Computed values

Crystal, Space group, System, Method, Remark, Result, lab value
O2SeTe, P4/mmm, using the WO2Se cell parameters, DFT-PBE, -, mean distance to the nearest neighbour 2.059 Å; mean distance from the Te site to its 4 nearest neighbours 1.901 Å, -
ordered InP0.4Sb0.6, R3m, "(11-20) biaxial strain, ε = -2.25%", DFT-PBEsol, -, volume 30.0 Å³ per atom, -
ScPb2TaO6, Pmm2, +0.5% biaxial strain in the (001) plane, MACE-MPA-0 (machine-learned potential), -, volume 14.3 Å³ per atom, -
indium aluminum nitride InAl5N6, R3, using the GaAl5N6 cell parameters, DFT-PBE, -, theoretical band gap 3.18 eV, -
GaSbSeTe2, -, freestanding sheet, DFT-PBEsol, -, mean distance to the nearest neighbour 2.799 Å; height between the outermost atoms 6.931 Å; lattice constant a 3.974 Å; mean distance from the Ga site to its 6 nearest neighbours 2.784 Å, -
cubic O3Sc2, Ia-3, -, MACE-MPA-0 (machine-learned potential), -, volume 12.2 Å³ per atom, "volume 11.89 Å³/atom (296 K, diffraction)"
lead zirconium tin oxide Pb2ZrSnO6, P4/mmm, -, HSE06@PBE, -, theoretical smallest direct gap 3.606 eV, -
HfZrSiGe, Pmma, -, DFT (r2SCAN), -, volume 18.5 Å³ per atom, -
ordered Hf0.25Ti0.75Si, Pm, "(001) biaxial strain, ε = +2%", SevenNet-0 (machine-learned potential), -, volume 15.8 Å³ per atom, -
ordered Mg1.5Zn1.5P2, P-43m, -, HSE06+D3(BJ), -, theoretical smallest direct gap 1.491 eV, -
tetragonal OSZr, P4/nmm, uniaxial strain ε = -2% along [110], DFT-PBEsol, -, volume 13.3 Å³ per atom, unstrained OSZr (P213): volume 15.40 Å³/atom (diffraction)
HfTa2MoC4, Pmm2, -, DFT (LDA), doubtful: it includes the strain energy of another functional's geometry, energy of formation -0.58 eV per atom, -